Simulation summary

1. TiV2Se6, iron substitutional on vanadium in a sheet, 1 out of 6: r2SCAN (remark: doubtful) mean density of states in a window of roughly ±0.4 eV centred on EF 0.328 states/eV per atom, electron spin polarization in an energy window around EF 43.02 %, net μ_spin per cell 4.036 Bohr magnetons, max. atomic spin moment ms 1.480 Bohr magnetons
2. Ba8Au2AgP (P2/m, No. 10), neutral interstitial nitrogen atom, simulation box of 24 atoms: optB88-vdW mean density of states in a window of roughly ±0.4 eV centred on EF 0.764 states/eV per atom
3. TaCo2Al (Fm-3m, No. 225), lanthanum substitutional on tantalum, 1 out of 8: r2SCAN mean density of states in a window of roughly ±0.4 eV centred on EF 0.313 states/eV per atom, electron spin polarization in an energy window around EF 75.47 %, net μ_spin per cell 14.02 Bohr magnetons, max. atomic spin moment ms 1.158 Bohr magnetons
4. TaNb2VN4 (P-6m2, No. 187), tungsten substitutional on vanadium, 1 out of 4: PBEsol mean density of states in a window of roughly ±0.4 eV centred on EF 0.125 states/eV per atom
5. Ba2YbBiO6 (R-3, No. 148), neutral barium vacancy, simulation box of 30 atoms: PBEsol mean density of states in a window of roughly ±0.4 eV centred on EF 1.379 states/eV per atom
6. BaPtN (P42/mmc, No. 131): PBEsol mean density of states in a window of roughly ±0.4 eV centred on EF 0.291 states/eV per atom
7. VFe6Ga (P4/mmm, No. 123), aluminum substitutional on gallium, 1 out of 4: PBEsol (remark: doubtful) mean density of states in a window of roughly ±0.4 eV centred on EF 0.898 states/eV per atom, electron spin polarization in an energy window around EF -2.04 %, net μ_spin per cell 36.79 Bohr magnetons, max. atomic spin moment ms 2.387 Bohr magnetons
8. CaAu7 (Fm-3m, No. 225), neutral gold vacancy (next to 10 Au and 2 Ca), simulation box of 32 atoms: r²SCAN+SOC mean density of states in a window of roughly ±0.4 eV centred on EF 0.334 states/eV per atom
9. L21 TiCo2Al: LDA mean density of states in a window of roughly ±0.4 eV centred on EF 0.740 states/eV per atom, electron spin polarization in an energy window around EF 15.23 %, max. atomic spin moment ms 0.353 Bohr magnetons [experiment: ordered moment = 0.35 μB (for Co)]
10. Ba6IrO2 (C2/m): r²SCAN+SOC mean density of states in a window of roughly ±0.4 eV centred on EF 0.660 states/eV per atom
11. hcp ruthenium metal, substitutional arsenic, 1 out of 36: PBEsol mean density of states in a window of roughly ±0.4 eV centred on EF 0.833 states/eV per atom
12. Ti11SbAl4C8 (Pm), close pair: HSE06 mean density of states in a window of roughly ±0.4 eV centred on EF 0.276 states/eV per atom
13. BaLaAl2O6 (P4/mmm, No. 123): TM mean density of states in a window of roughly ±0.4 eV centred on EF 0.627 states/eV per atom
14. 1T-silicon ditelluride (P-3m1, No. 164): rVV10 (remark: doubtful) mean density of states in a window of roughly ±0.4 eV centred on EF 0.513 states/eV per atom
15. Zr3Ru4Ga (P4/mmm): MS1 mean density of states in a window of roughly ±0.4 eV centred on EF 0.274 states/eV per atom
16. TaNb2ReS8 (Imm2, No. 44), arsenic substitutional on sulfur (site 3 of 4), 1 out of 16: HSE06+D3(BJ) (remark: doubtful: this method may have relaxed the cell to another structure than the given one) mean density of states in a window of roughly ±0.4 eV centred on EF 0.262 states/eV per atom
17. WMn2 (Fd-3m, No. 227), iron substitutional on manganese, 1 out of 16: optB86b-vdW mean density of states in a window of roughly ±0.4 eV centred on EF 1.292 states/eV per atom
18. ThSi2-type yttrium disilicide, potassium substitutional on yttrium, with 10% potassium: r²SCAN-L mean density of states in a window of roughly ±0.4 eV centred on EF 0.448 states/eV per atom
19. YAuSi (P31m, No. 157), silver substitutional on gold, 1 out of 9: HSE03 mean density of states in a window of roughly ±0.4 eV centred on EF 0.152 states/eV per atom
20. YSnSe2O (Cmme, No. 67), lutetium substitutional on yttrium, 1 out of 6: r²SCAN+D3(BJ) mean density of states in a window of roughly ±0.4 eV centred on EF 0.168 states/eV per atom
21. Ag6GaAl (P4/mmm), neutral O interstitial, 32-atom cell: N12 mean density of states in a window of roughly ±0.4 eV centred on EF 0.280 states/eV per atom
22. Ti2Ru3RhAl2 (Pmm2, No. 25), nickel substitutional on ruthenium (next to 2 Al, 2 Rh, 4 Ru and 6 Ti), 1 out of 12: PBEsol mean density of states in a window of roughly ±0.4 eV centred on EF 0.323 states/eV per atom
23. TiRhCu4 (F-43m, No. 216), neutral titanium-on-rhodium antisite defect, simulation box of 24 atoms: HSEsol mean density of states in a window of roughly ±0.4 eV centred on EF 0.546 states/eV per atom
24. Hf3Ti5Si8 (Pm, No. 6), germanium substitutional on silicon (site 4 of 8), 1 out of 16: PBEsol mean density of states in a window of roughly ±0.4 eV centred on EF 0.368 states/eV per atom